{"compound": "β-quartz SiO2", "system": "+3% biaxial strain parallel to (10-10), zero out-of-plane strain", "lab value": "unstrained SiO2 (P42/mnm): optical gap 8.75 eV (single crystal, 290 K, optical absorption threshold)", "method": "PBE", "theoretical minimum direct band gap [eV]": 5.651}
{"compound": "tetragonal Cu1 Mg2 O4 Zn1", "space_group": "P4mm, no. 99", "method": "SevenNet-l3i5 (machine-learned potential)", "minimum optical phonon frequency ω_min at the Γ point (imaginary modes negative) [cm^-1]": 111.7}
{"compound": "ZrTi3O8", "space_group": "P3m1", "method": "RPBE", "remark": "doubtful: it includes the strain energy of another functional's geometry", "E_form [eV/atom]": -2.98}
{"compound": "Ba2ZrSnO6", "space_group": "P4/mmm", "lab value": "BaZr0.5Sn0.5O3 (alloy, Pm-3m): band gap 4.2 eV (UV-vis diffuse reflectance at room temperature)", "method": "HSE06@PBE", "theoretical band gap [eV]": 4.63}
{"compound": "orthorhombic ordered MoSe0.5Te1.5", "space_group": "Imm2, no. 44", "system": "+2% biaxial strain parallel to (010), zero out-of-plane strain", "method": "rev-vdW-DF2", "mean distance to the closest neighbouring atom [Å]": 2.688, "smallest first-neighbour distance of tellurium [Å]": 2.737, "longest Te–neighbour distance in the first coordination sphere [Å]": 2.759}
{"compound": "orthorhombic Cr1 Mo1 O6", "space_group": "Cmmm, no. 65", "method": "r2SCAN", "E_form [eV/atom]": -1.60}
{"compound": "BaSrSb4O12", "space_group": "P2/m", "method": "vdW-DF2", "remark": "doubtful: it includes the strain energy of another functional's geometry", "E_form [eV/atom]": -1.77}
{"compound": "Nb3AsP2", "space_group": "Cm", "system": "Cm order with 50% unlike pairs", "method": "LDA", "remark": "doubtful: it includes the strain energy of another functional's geometry", "configurational energy relative to the ordered Cm structure containing 25% unlike pairs [meV atom⁻¹]": 3.042}
{"compound": "rhombohedral Mg1 P2 Ru1", "space_group": "R3m, no. 160", "method": "PBEsol", "E_form [eV/atom]": -0.06}
{"compound": "Ba2BiNbO6", "space_group": "Amm2", "method": "r2SCAN", "remark": "doubtful", "CBM effective mass [m_0]": 3.55}
{"compound": "hexagonal Ag1 B1 Pb1", "space_group": "P63/mmc, no. 194", "method": "LDA", "mean density of states in a window of roughly ±0.2 eV centred on EF [states/eV per atom]": 0.201}
{"compound": "HfGeO4", "space_group": "Cmmm", "method": "PBEsol", "remark": "without LO-TO splitting", "highest phonon wavenumber at q = 0 (without LO–TO splitting) [cm^-1]": 800}
{"compound": "monoclinic ordered Ge0.5Si2.5N4", "space_group": "Pm, no. 6", "method": "HSE06@PBE", "theoretical band gap [eV]": 5.60}
{"compound": "trigonal Al4 S2 Se1 Te1", "space_group": "P3m1, no. 156", "method": "PBE+D3(BJ)", "compression modulus [GPa]": 31}
{"compound": "tetragonal Ag1 Cl2 Li1", "space_group": "I41/amd, no. 141", "method": "LDA", "theoretical minimum direct band gap [eV]": 3.224}
{"compound": "33R-SiC", "space_group": "R3m, no. 160", "system": "[11-20] axis strained uniaxially by -1.5%", "method": "PET-OMat-S (machine-learned potential)", "energy relative to the unstrained structure [meV atom⁻¹]": 3.432, "axial stress under uniaxial loading (tensile positive) [GPa]": -7.088}
{"compound": "IrRh2Co3", "space_group": "Cm", "system": "+6.75% shear strain between [010] and [001]", "method": "LDA", "mean density of states in a window of roughly ±0.2 eV centred on EF [states/eV per atom]": 1.416, "spin polarization near the Fermi level [%]": 8.79, "maximum site-projected spin moment [Bohr magnetons]": 1.495}
{"compound": "monoclinic Hf1 O8 Si3", "space_group": "C2, no. 5", "method": "optB88-vdW", "remark": "doubtful", "reciprocal of the direction-averaged inverse hole effective mass [m_0]": 4.118}
{"compound": "tetragonal Ir1 La1 Si3", "space_group": "I4mm, no. 107", "system": "(110) in-plane biaxial strain of -1.5%", "method": "MACE-MPA-0 (machine-learned potential)", "minimum optical phonon frequency ω_min at the Γ point (imaginary modes negative) [cm^-1]": 102.2}
{"compound": "orthorhombic Au1 La1", "space_group": "Cmcm, no. 63", "method": "PW91", "mean density of states in a window of roughly ±0.2 eV centred on EF [states/eV per atom]": 0.728, "average vF [10⁵ m/s]": 4.398}
{"compound": "monoclinic Ag1 Au1 Te4", "space_group": "P2/c, no. 13", "system": "[010] axis strained by +1.5%, remaining dimensions unchanged", "method": "r2SCAN", "mean distance to the closest neighbouring atom [Å]": 2.713, "smallest first-neighbour distance of tellurium [Å]": 2.688, "longest Te–neighbour distance in the first coordination sphere [Å]": 3.418}
{"compound": "SnSi7Ge8", "space_group": "Cm", "system": "+2.4% biaxial strain in the (100) plane", "method": "PBE", "unit-cell edge length a [Å]": 13.20, "lattice parameter b [Å]": 4.105, "lattice parameter c [Å]": 14.24, "volumetric mass density [g/cm³]": 3.923, "mean distance to the closest neighbouring atom [Å]": 2.450, "smallest first-neighbour distance of germanium [Å]": 2.404}
{"compound": "In2PN", "space_group": "P-4m2", "method": "PET-OMAD-S (machine-learned potential)", "atomic volume [Å³ per atom]": 20.0}
{"compound": "orthorhombic Mg1 O2 Sn1", "space_group": "Imma, no. 74", "method": "HSE06@PBE", "theoretical minimum direct band gap [eV]": 2.485}